formula & symmetry & case & theory & remark & result & lab value \\
\hline
orthorhombic cesium rubidium indium bromide (CsRbInBr5) & Pmmm, No. 47 & - & SevenNet-l3i5 (machine-learned potential) & doubtful: the cell and its end members may not have kept one structure & mixing enthalpy with respect to P4/mmm Cs2InBr5 and P4/mmm Rb2InBr5 -0.183 meV per atom & - \\
beta-gallium oxide & - & -1% uniaxial strain along [010] & GW (G0W0@r2SCAN) & - & calculated band gap Eg 4.6 eV & unstrained Ga2O3 (C2/m): band gap 4.9 eV (direct) \\
tetragonal SnGeO4 & I-4m2, No. 119 & -2.4% biaxial strain in the (001) plane, other dimensions held & r2SCANh & - & calculated band gap Eg 3.4 eV & - \\
HfPt4S10 & C2/m & - & M06-SX & - & calculated band gap Eg 1.8 eV & - \\
trigonal MoWSi2C4 & P3m1, No. 156 & - & r²SCAN & - & mean atomic volume 11 Å³ per atom & - \\
monoclinic potassium silver oxide (KAgO2) & C2/c, No. 15 & - & MS1 & - & calculated band gap Eg 1.8 eV & - \\
trigonal Zr4HfS3Se7 & P3m1, No. 156 & +3% uniaxial strain along [11-20] & r2SCAN+rVV10 & - & E_strain 7.784 meV per atom; uniaxial stress σ (positive in tension) 3.297 GPa & - \\
trigonal hafnium tantalum tin selenide (HfTaSnSe6) & P3m1, No. 156 & - & rVV10 & - & density of states within about 0.2 eV of the Fermi energy 0.310 states/eV per atom; Voigt–Reuss–Hill shear modulus 21.48 GPa; Hill Young's modulus EH 53.99 GPa; elastic tensor component C11 108.7 GPa; elastic tensor component C12 27.73 GPa; elastic tensor component C13 13.48 GPa & - \\
n = 2 Ruddlesden–Popper Hf2Ba3S7 & - & - & PBEsol & - & elastic tensor component C13 33.90 GPa; elastic tensor component C33 126.1 GPa; elastic tensor component C44 24.43 GPa; Poisson's ratio (Voigt–Reuss–Hill average) 0.280; longitudinal sound velocity vl (polycrystalline) 4.607 km/s; polycrystalline shear wave velocity 2.545 km/s & - \\
monoclinic V4C2As3P & Pm, No. 6 & - & rVV10 & - & density of states within about 0.4 eV of the Fermi energy 0.638 states/eV per atom; Voigt–Reuss–Hill shear modulus 16.28 GPa; Hill Young's modulus EH 45.09 GPa; highest Γ-point phonon frequency of the simulation cell 648.9 cm⁻¹; Poisson's ratio (Voigt–Reuss–Hill average) 0.385 & - \\
tetragonal intermetallic Nb3Au2 & I4/mmm, No. 139 & - & optB88-vdW & - & mean atomic volume 18 Å³ per atom & volume 17.34 Å³/atom (diffraction) \\
Ga6AlAsSb6 & Imm2 & +0.5% uniaxial strain along [100] & PBEsol & - & calculated minimum vertical band gap 0.187 eV & - \\
rhombohedral NiCoYLaSe6 & R3, No. 146 & - & rSCAN & - & formation energy per atom -1.1 eV atom⁻¹ & - \\
BaSrZrS4 & P21/m & - & EV93 & - & reciprocal of the direction-averaged inverse hole effective mass 1.596 m_e & - \\
Ge4Te3Se & R3m & - & PBEsol & - & density 6.160 g/cm³; mean nearest-neighbour distance 2.715 Å; lattice constant a 8.230 Å; cell length c 10.37 Å; average distance d_avg from Te to the 6 nearest atoms 2.949 Å; average distance d_avg from Se to the 6 nearest atoms 2.944 Å & - \\
orthorhombic Sc2SSe2 & Immm, No. 71 & at 2 GPa & LDA & - & mean atomic volume 21 Å³ per atom & - \\